With DFT-r2SCAN, we obtain for TaNbO2N2 (#12) a wavenumber of the most intense infrared band of 479 cm^-1, an integrated molar absorption coefficient of the strongest IR band of 4366 km/mol, an infrared intensity sum of 17991 km/mol and a wavenumber of the highest-lying longitudinal polar phonon of 1025 cm^-1.
With HSE06 with spin–orbit coupling, we obtain for n-type carriers in Ba2InGaO5 (#74) a (S²σ/τ)_max at T = 300 K of 2.2 ×10¹⁰ W/(m K² s), a (S²σ/τ)_max at T = 600 K of 6.2 ×10¹⁰ W/(m K² s) and a (S²σ/τ)_max at T = 900 K of 11 ×10¹⁰ W/(m K² s).
Calculations on V 2p core electrons in alpha-divanadium carbide (reference: vanadium, in space group 229) with DFT-r2SCAN yield a core-electron binding energy (CEBE) measured from the Fermi level of 512.65 eV, a core-level shift of 0.55 eV, an initial-state contribution to the core-level shift of 0.46 eV and a final-state contribution to the core-level shift of 0.09 eV.
Calculations on n-type carriers in Bi3O2S3 (#139) with HSE06 with spin–orbit coupling yield a Seebeck coefficient S at T = 300 K and doping concentration 1e+18 cm⁻³ of -428 μV/K, a Seebeck coefficient S at T = 300 K and doping concentration 1e+19 cm⁻³ of -231 μV/K and a Seebeck coefficient S at T = 300 K and doping concentration 1e+20 cm⁻³ of -62 μV/K.
With DFT-r2SCAN, we obtain for bismuth scandate (BiScO3) (#14) a F_vib(50 K) of 57 meV/atom, a F_vib(100 K) of 54 meV/atom, a F_vib(200 K) of 43 meV/atom, a F_vib(298 K) of 23 meV/atom, a F_vib(600 K) of -76 meV/atom and a F_vib(1000 K) of -263 meV/atom.
With DFT-r2SCAN, we obtain for cubic K2LiAlF6 (#225) a Frohlich constant for electrons of 4.14, an electron polaron binding energy Ep of 247 meV, an electron polaron effective mass of 1.5 mₑ, an αh of 11.4 and a mean LO phonon frequency ωLO of 56 meV.
Calculations on hexagonal Mn3Ga (calculated at 600 K) with DFT-r2SCAN (remark: metallic, and in good metals electrons carry most of the heat; the lattice part leaves out scattering by electrons, so may be too high) yield a κ_lat of 5.8 W m⁻¹ K⁻¹, a κL (isotopically pure) of 5.8 W m⁻¹ K⁻¹, a κL at 100 nm grain size of 5.2 W m⁻¹ K⁻¹, a lattice thermal diffusivity of 2.1 mm²/s, an isochoric heat capacity per unit volume of 2.81 MJ/(m³ K) and a heat-capacity-weighted anharmonic linewidth-to-frequency ratio in percent of 1.7.
With r2SCAN with spin–orbit coupling, we obtain for PrCd3P3 (#194) (remark: The undoped crystal's own electrons and holes change the coefficient by 10 μV/K or more up to 10¹⁸ per cm³ at 600 K and up to 10¹⁹ at 900 K, and the second set's often at heavier doping and lower temperature too. Those values hang on the gap, and on giving electrons and holes the same relaxation time. r2SCAN usually makes a gap too narrow. In the DFT code and without spin-orbit coupling, HSE06 gives these bands a gap of 0.98 eV) a Seebeck coefficient along a at zero doping and T = 300 K of 66 μV/K, a Seebeck coefficient along a at zero doping and T = 600 K of 6 μV/K and a Seebeck coefficient along a at zero doping and T = 900 K of -8 μV/K.
With DFT-r2SCAN, we obtain for KNa2YSi6O15 (#74) an ω_max of 1179 cm^-1, a highest Γ-point LO phonon wavenumber of 1176 cm^-1, a ⟨ωph⟩ of 478 cm^-1, a Debye temperature from the mean phonon frequency of 918 K, a max. phononic bandgap width of 105 cm^-1 and a ZPE of 89.0 meV/atom.
Calculations on LaAlIrO6 (#163) with DFT-r2SCAN yield a distance to the convex hull of 16 meV/atom, a cohesion energy of 5.84 eV atom⁻¹, a density ρ of 6.53 g/cm3, a spin-orbit-corrected formation energy per atom of -2.325 eV atom⁻¹ and a cohesive energy Ec including the spin-orbit interaction of 5.76 eV atom⁻¹.
Calculations on α-strontium pyrophosphate with DFT-r2SCAN yield a volume per atom of 14.4 Å3/atom. Experimentally, it has a volume of 14.34 Å³/atom (diffraction).
With r2SCAN+U and HSE06, we obtain for MnCrNbO6 (#102) a static relative permittivity of 24.4.